Calculated properties

crystal & space group & case & lab value & theory & remark & volume per atom [Å3/atom] \\
\hline
tetragonal CuPt$_{4}$Ni$_{3}$ & P4/mmm & at 10 GPa & - & DFT-PBEsol & - & 12.5 \\
triclinic C$_{8}$H$_{7}$BrO$_{2}$ & P-1 & at 4 GPa & C8H7BrO2 (P-1) at ambient pressure: volume = 10.70 Å³/atom (173 K, diffraction) & HSE06+D3(BJ) & doubtful: the cell isn't fully relaxed & 8.7 \\
hexagonal BaSe & P6$_{3}$mc & - & BaSe (Fm-3m): volume = 35.94 Å³/atom (diffraction) & DFT-r2SCAN & - & 43.2 \\
tetragonal AlZn$_{4}$Zr$_{5}$ & P4/mmm & - & - & DFT-PBEsol & - & 18.0 \\
Lu6Bi2O & Fm-3m & - & - & DFT-r2SCAN & - & 23.7 \\
monoclinic Y$_{2}$Co$_{2}$CIn$_{2}$ & C2/m & at 10 GPa & - & PET-OMat-S (machine-learned potential) & - & 17.2 \\
monoclinic HfHg$_{3}$Se$_{2}$Br$_{6}$ & P2$_{1}$/c & - & - & DFT-PBEsol & - & 29.7 \\
trigonal CuNi$_{2}$Rh$_{3}$ & P3m1 & - & - & MACE-MPA-0 (machine-learned potential) & - & 12.9 \\
orthorhombic PdV$_{2}$Ta$_{6}$ & Immm & uniaxial strain ε = +0.5% along [010] & - & BEEF-vdW & - & 17.0 \\
Mg3NbAu4 & P4/mmm & +1% biaxial strain in the (001) plane & - & DFT-PBEsol & - & 17.2 \\
hexagonal BaO & P6$_{3}$mc & - & - & r2SCAN+rVV10 & - & 23.9 \\
hexagonal GaAuNb & P6$_{3}$/mmc & - & - & AM05 & - & 16.4 \\
trigonal Mo$_{3}$ReSSe$_{7}$ & P3m1 & - & - & rVV10 & - & 20.9 \\
Cu3Ga3Se4Te2 & Cm & - & - & r2SCAN+D3(BJ) & - & 24.5 \\
Nb4MoSi3C8 & P3m1 & - & - & DFT-r2SCAN & - & 12.6 \\
rhombohedral NbLiO$_{3}$ & R3m & - & NbLiO3 (R3c): volume = 10.55 Å³/atom (diffraction) & MN15 & - & 12.0 \\
orthorhombic VNbN$_{2}$ & Pmm2 & uniaxial strain ε = +1.5% along [010] & - & DFT-r2SCAN & - & 9.8 \\
tetragonal Sn$_{2}$HgSe$_{3}$ & I4/mmm & - & - & DFT-PBEsol & - & 25.1 \\
rhombohedral Bi$_{2}$ScKO$_{6}$ & R3 & R3 ordered phase, 50% dissimilar pairs & - & SevenNet-l3i5 (machine-learned potential) & - & 15.3 \\
La2YBiO4Te2 & Amm2 & - & - & DFT-PBEsol & - & 20.4 \\
cubic MnRbCl$_{3}$ & Pm-3m & - & - & DFT-PBEsol & - & 24.3 \\
tetragonal AlCd$_{4}$Hf$_{5}$ & P4/mmm & - & - & r2SCAN+SOC & - & 20.3 \\
trigonal ZrTaGeSn & P3m1 & - & - & PET-MAD-S 1.6 (machine-learned potential) & - & 20.9 \\
triclinic GaAl$_{3}$P$_{4}$S$_{12}$Se$_{4}$ & P1 & (001) biaxial strain, ε = +0.5% & - & DFT-r2SCAN & - & 23.9 \\